DFT results

* LuZnGaO4 (P2/m): HSE06 calculated lowest direct bandgap 4.09 eV, D_calc 7.39 g/cm³, decomposition energy (negative if stable) 30 meV atom⁻¹
* NiGeTeO6 (No. 102): HSE06 calculated lowest direct bandgap 2.86 eV, D_calc 6.42 g/cm³, decomposition energy (negative if stable) -5 meV atom⁻¹
* CoSiN2 (No. 33): HSE06 calculated lowest direct bandgap 3.77 eV
* ordered MoSe0.5S1.5 (No. 156): HSE06 calculated lowest direct bandgap 1.68 eV
* double perovskite Ca2AlNbO6: HSE06 calculated lowest direct bandgap 5.25 eV, bandgap calculated with spin–orbit coupling (SOC) 5.17 eV, D_calc 4.46 g/cm³, decomposition energy (negative if stable) -12 meV atom⁻¹
* K6O(SO4)2 (No. 225): HSE06 calculated lowest direct bandgap 3.78 eV, D_calc 2.32 g/cm³, decomposition energy (negative if stable) -2 meV atom⁻¹
* K14Pb17O24 (No. 1): HSE06 calculated lowest direct bandgap 2.36 eV
* RbLiO (Pnma): HSE06 calculated lowest direct bandgap 3.29 eV, bandgap calculated with spin–orbit coupling (SOC) 3.28 eV, D_calc 3.35 g/cm³, decomposition energy (negative if stable) -10 meV atom⁻¹
* Li4CaMo3O12 (No. 122): r2SCAN calculated lowest direct bandgap 3.73 eV
* Ba2GeN2 (No. 135): HSE06 calculated lowest direct bandgap 0.31 eV
* ordered ReSe1.5S0.5 (No. 2): HSE06 calculated lowest direct bandgap 1.90 eV, bandgap calculated with spin–orbit coupling (SOC) 1.67 eV
* lanthanum arsenate (No. 141): HSE06 calculated lowest direct bandgap 6.13 eV
* ordered In0.75Al0.25Sb0.5As0.5 (No. 6): r2SCAN+rVV10 calculated lowest direct bandgap 0.25 eV
* lead(II) oxide (No. 39): r2SCAN+rVV10 calculated lowest direct bandgap 2.55 eV; vs measured: PbO (P4/nmm): smallest direct gap 2.84 eV (300 K, optical absorption)
* manganese nitrate (No. 205): HSE06 calculated lowest direct bandgap 4.32 eV
* AgBeAuO4 (No. 67): HSE06 calculated lowest direct bandgap 1.54 eV, bandgap calculated with spin–orbit coupling (SOC) 1.51 eV
* Cu2Ti3O7 (No. 14): HSE06 calculated lowest direct bandgap 2.65 eV
* SnWO4 (C2/c): HSE06 calculated lowest direct bandgap 3.49 eV, bandgap calculated with spin–orbit coupling (SOC) 3.40 eV; vs measured: SnWO4 (β (cubic), P213): band gap 2.7 eV (direct, approximate); SnWO4 (β, cubic, P213): band gap 2.6 eV
* CsScTe4 (P4/nbm): HSE06 calculated lowest direct bandgap 1.14 eV, bandgap calculated with spin–orbit coupling (SOC) 0.36 eV
* α-tungsten trioxide (No. 129): HSE06 calculated lowest direct bandgap 1.76 eV, bandgap calculated with spin–orbit coupling (SOC) 1.73 eV, D_calc 6.94 g/cm³, decomposition energy (negative if stable) 8 meV atom⁻¹; vs measured: WO3 (P21/c): smallest direct gap 3.5 eV (direct optical gap, photoelectrochemical), band gap 2.6 eV (n-type), density 7.16 g/cm³ (specific gravity)
* gadolinium molybdate (No. 230): HSE06 calculated lowest direct bandgap 5.52 eV
* Li3Cu(C6H4O3N)4·4H2O (No. 1): r2SCAN+D4 calculated lowest direct bandgap 1.32 eV
* RaLa2O4 (No. 62): HSE06 calculated lowest direct bandgap 4.77 eV
* K2VSbSe2S3 (Ama2): r2SCAN+rVV10 calculated lowest direct bandgap 1.49 eV